{"compound": "defect stannite ZnGa2Se4", "method": "HSE06 hybrid DFT", "computed least direct gap [eV]": 2.09, "lab value": "band gap 2.44 eV (defective stannite, single crystal, 0 K, temperature-dependent optical absorption)"}
{"compound": "AgScO2", "space_group": "P63/mmc", "method": "HSE06 hybrid DFT", "computed least direct gap [eV]": 4.24}
{"compound": "orthorhombic LaRhIr2Ga2", "space_group": "#65", "method": "r2SCAN meta-GGA", "volume [Å³ per atom]": 17.6}
{"compound": "tetragonal ordered Cs0.5Rb0.5N3", "space_group": "#127", "method": "r2SCAN meta-GGA", "computed band gap [eV]": 4.48}
{"compound": "cubic Cs2IrBr6", "space_group": "#225", "method": "HSE06 hybrid DFT", "computed band gap [eV]": 1.10}
{"compound": "SrMgCdP2", "space_group": "P3m1", "method": "a calculation of masses (PBEsol's bands fitted to HSE06's, without spin-orbit coupling)", "assured density-of-states mass of the electrons in HSE06 [mₑ]": 0.24, "limited density-of-states mass of the electrons in HSE06 [mₑ]": 0.24}
{"compound": "monoclinic In2AlAsTe3", "space_group": "#6", "method": "HSE06 hybrid DFT", "net moment [μB per atom]": 0.00}
{"compound": "orthorhombic RbFeS2", "space_group": "#71", "method": "r2SCAN+rVV10", "density [g/cm³]": 3.29, "energy above competing phases [meV/atom]": 8, "cohesive energy [eV/atom]": 4.02, "lab value": "RbFeS2 (C2/c): density 3.21 g/cm³ (X-ray density, X-ray diffraction)"}